Computed values

Chevrel-phase LiMo6Se8 (space group R-3) was studied in DFT-PBEsol, where its a-axis lattice constant equals 9.508 Å, its cell length c equals 11.31 Å, its density ρ equals 6.833 g/cc and its mean nearest-neighbour distance equals 2.523 Å.

Within DFT-PBEsol, ordered Mg0.5Cd0.5SnO3 (space group R3) (+0.5% (0001) biaxial strain) is found to have a directionally averaged hole effective mass (harmonic mean) of 2.199 m₀, an energy difference ΔE with respect to the unstrained lattice of 0.529 meV/atom and an average of the two in-plane principal stresses (tension taken as positive) of 1.636 GPa.

Within MACE-MPA-0+D3(BJ) (machine-learned potential), LiIO3 (space group P63) (-1% biaxial strain in the (0001) plane) is found to have a cell volume per atom of 12.8 Å^3/atom. Experimentally, unstrained LiIO3 (P63) has a volume of 13.44 Å³/atom (diffraction).

W4CoNi (space group R-3m) (6 GPa) was studied in DFT-PBEsol, where its volume change equals -2.341 %.

Within DFT-HSE06, Na4FeO3 (space group Cc) ([001] axis strained uniaxially by +2%) is found to have a largest local magnetic moment (spin contribution) of 3.579 Bohr magnetons.

ordered K0.5Li0.5NbO3 (space group R32) was studied in mBJ, where its calculated Eg^dir equals 2.729 eV.

TiS2 (titanium disulfide) (space group P-3m1) ((0001) biaxial strain, ε∥ = +2.4%, ε⊥ = 0) was studied in PBE+D3(BJ) (remark: doubtful), where its average DOS within approximately ±0.2 eV of the Fermi level equals 0.143 states/eV per atom.

HfWZr2Si4 (space group Pm) was studied in DFT (LDA), where its average DOS within approximately ±0.2 eV of the Fermi level equals 0.486 states/eV per atom.

Within DFT-PBE, KMnP2S7 (space group C2) is found to have an E_f of -0.52 eV per atom.

Within DFT-PBE, ordered YSc0.5In0.5N2 (space group R-3m) is found to have an E_f of -1.21 eV per atom.

Within DFT-PBEsol, Zn7S4Se3 (space group R3m) (+0.75% (0001) biaxial strain) is found to have an energy difference ΔE with respect to the unstrained lattice of 0.870 meV/atom and an average of the two in-plane principal stresses (tension taken as positive) of 1.012 GPa.

Within AM05, W2Rh2C (space group R-3m) (-2.25% (0001) biaxial strain) is found to have an average DOS within approximately ±0.2 eV of the Fermi level of 0.677 states/eV per atom.

Within HSE06@PBE, In2GaAlO6 (space group R3) (+1% biaxial strain in the (0001) plane) is found to have a calculated Eg^dir of 3.880 eV.

TiVO3 (space group R3c) was studied in DFT-PBE, where its a-axis lattice constant equals 5.014 Å, its cell length c equals 14.19 Å, its density ρ equals 4.735 g/cc and its mean nearest-neighbour distance equals 1.977 Å.

GaP (gallium phosphide) was studied in MS2, where its cell volume per atom equals 20.7 Å^3/atom. In experiments on GaP (F-43m), the volume is 20.24 Å³/atom (diffraction).

wurtzite cadmium selenide (space group P63mc) (+1.6% (11-20) biaxial strain) was studied in DFT-PBEsol, where its a-axis lattice constant equals 4.342 Å, its cell length c equals 7.143 Å, its density ρ equals 5.545 g/cc, its mean nearest-neighbour distance equals 2.646 Å, its shortest Cd nearest-neighbour distance equals 2.646 Å and its longest Cd bond length in the first coordination shell equals 2.660 Å. As measured, unstrained CdSe (P63mc) has a = 6.05 Å. As measured, unstrained CdSe (hexagonal, P63mc) has a density of 5.655 g/cm³ (single crystal, 298 K).

Within DFT-r2SCAN, HgZn5STe5 (space group P3m1) is found to have a calculated bandgap energy of 0.27 eV.

Within HSE06@PBE, Bi3AlO6 (space group R3) is found to have a calculated bandgap energy of 3.49 eV.

Within DFT-PBE, ordered Cd0.25Zn0.75Te (space group Amm2) ([001] axis strained uniaxially by +2.4%) is found to have a longest Zn bond length in the first coordination shell of 2.721 Å and a mean ε_trans of -0.837 %.

Within DFT-r2SCAN, a two-dimensional structure of ordered Mo0.5W0.5S2 is found to have an ionization potential (IP) of 6.01 eV.

Within MACE-MPA-0 (machine-learned potential), θ-TaN (space group P-6m2) (+1.2% biaxial strain in the (0001) plane) is found to have a cell volume per atom of 11.0 Å^3/atom. Measurements on unstrained TaN (P-6m2) find a volume of 10.78 Å³/atom (diffraction).

LuAg2In (space group Fm-3m) was studied in PET-OMAD-S (machine-learned potential), where its cell volume per atom equals 19.8 Å^3/atom.

zinc-blende InP (space group F-43m) was studied in SevenNet-l3i5+D3(BJ) (machine-learned potential) (remark: without LO-TO splitting), where its highest Γ-point phonon frequency equals 338 cm-1. In the lab, it shows a highest zone-centre phonon of 308.2 cm⁻¹ (zincblende, 4.2 K, quoted from earlier work).

NbTi3O8 (space group P2/m) was studied in GFN1-xTB (tight binding), where its cell volume per atom equals 9.5 Å^3/atom.